Computed values

1. Au2CuSn4 in C2/m, no. 12: DFT-HSE06 mean density of states in a window of roughly ±0.4 eV centred on EF 0.316 states/eV per atom
2. PtBr2I2 in C2/m, no. 12: HSE06+D3(BJ) theoretical largest gap near EF 0.913 eV, theoretical energy gap between occupied and unoccupied states 0.913 eV
3. (100) Cu2In2Sb surface in C2/m, no. 12, 12.9 Å film: DFT-HSE06 (remark: doubtful: it includes the strain energy of another functional's geometry) specific surface energy 0.48 J/m²
4. ZrTaC2 in P4/nmm, no. 129: r2SCAN+SOC theoretical band-gap energy 0.00 eV
5. YSb4Te7 in P-3m1, Nb substituting for Sb (6-fold site), 1 in 12: r2SCAN+D3(BJ) (remark: doubtful: it includes the strain energy of another functional's geometry) ΔE_sub 0.25 eV
6. ordered ZnCl1.5Br0.5 in Pmm2, no. 25: HSE06+D3 cell parameter a 3.732 Å, b-axis length 3.779 Å, cell parameter along the c axis 11.18 Å
7. Nb2Mo2O11 in R-3m, no. 166: MS2 theoretical direct band gap 2.510 eV
8. antimony pentaselenide in C2/m, no. 12: DFT (LDA) formation energy per atom -0.07 eV per atom
9. YPd3Au4 in Immm, no. 71: PET-OMAD-S (machine-learned potential) mean atomic volume 16.8 A^3/atom
10. SrYAgSe3 in Cmcm, no. 63: DFT-r2SCAN cell parameter a 4.182 Å, b-axis length 13.82 Å, cell parameter along the c axis 10.71 Å
11. rutile vanadium dioxide in P42/mnm, no. 136, Y-on-vanadium substitution, 1 in 8: DFT-PBEsol mean density of states in a window of roughly ±0.4 eV centred on EF 0.461 states/eV per atom, near-EF spin polarization 70.23 %, total magnetic moment per cell 6 μ_B, largest local magnetic moment (spin contribution) 0.829 μ_B
12. (10-10) ZrNi3Ge2 surface in P63/mmc, no. 194, 10.3 Å film: DFT-PBEsol theoretical band-gap energy 0.00 eV
13. TiTaWMo in F-43m, no. 216, neutral Ti on the W site, 32-atom cell, from the pure elements: r2SCAN+SOC formation energy -0.02 eV
14. (111) face-centered cubic nickel surface, 10.0 Å film: DFT-PBEsol work function 5.21 eV [measured: work function 5.35 eV (fcc, (111) face)]
15. Y3IrAu2In3 in P-62m, no. 189: DFT-PBEsol formation energy per atom -0.79 eV per atom
16. (11-20) ScTlGeBr6 surface in P312, no. 149, 7.0 Å film: HISS+SOC ionization potential (IP) 7.58 eV
17. D019 MoCo3, Na-on-Co substitution, 1 in 18: DFT-r2SCAN (remark: doubtful) ΔE_sub 3.79 eV
18. A15 V3Pd, Au-on-Pd substitution, 1 in 8: PET-OMAD-S (machine-learned potential) ΔE_sub 0.34 eV
19. NaSr3Sb2H in Immm, no. 71: DFT-r2SCAN me* 0.69 m0
20. CaMg2Al2N4 in Cm, no. 8, neutral Ca on the Mg site (4-fold site), 27-atom cell, from the pure elements: DFT-r2SCAN formation energy 0.86 eV
21. Y3GeTe2 in C2/m, no. 12: AM05 theoretical band-gap energy 0.00 eV
22. (10-10) IrCo5 surface in P-62m, no. 189, 3.8 Å film: DFT-HSE06 (remark: doubtful: the run may have ended in a false, metastable or unconverged electronic or spin state) largest local magnetic moment (spin contribution) 2.416 μ_B
23. HfZrTi2Te6 in Pm, no. 6: DFT-r2SCAN mean atomic volume 27.1 A^3/atom
24. AlB2-type TiB2 in P6/mmm, Cr substituting for Ti, 12.5% Cr: DFT-PBEsol mean density of states in a window of roughly ±0.4 eV centred on EF 0.249 states/eV per atom, near-EF spin polarization 3.31 %, total magnetic moment per cell 0.252 μ_B, largest local magnetic moment (spin contribution) 0.273 μ_B
25. CdSn2Te3 in I4/mmm, no. 139: OFR2 mean density of states in a window of roughly ±0.2 eV centred on EF 0.176 states/eV per atom
26. cinnabar (HgS) in P3221, Pb substituting for Hg, 1 in 12: DFT-r2SCAN (remark: doubtful: it includes the strain energy of another functional's geometry) ΔE_sub -0.35 eV
27. (11-20) Ti4NiGaN2 surface in P-6m2, no. 187, 5.9 Å film: r2SCAN+rVV10 mean density of states in a window of roughly ±0.2 eV centred on EF 0.611 states/eV per atom
28. Mg2Pd3Sn in P-3m1, (11-20) surface, 11.3 Å film: MS0 (remark: doubtful: it includes the strain energy of another functional's geometry) specific surface energy 1.12 J/m²
29. α-silicon nitride in P31c, no. 159, Se-on-Si substitution (site 1 of 2), 1 in 12: SOGGA ΔE_sub 7.49 eV
30. Ga6PAs2Sb3 in Cm, neutral Sb interstitial, 36-atom cell, from the pure elements: DFT-r2SCAN (remark: doubtful) formation energy 3.64 eV
31. In2Ga3AlAs6 in P-4m2, no. 115, Sn-on-Ga substitution (site 2 of 2), 1 in 6: MACE-MPA-0 (machine-learned potential) ΔE_sub 0.92 eV
32. Li2ScSbS4 in P2/m: MACE-MPA-0+D3(BJ) (machine-learned potential) B0 59 GPa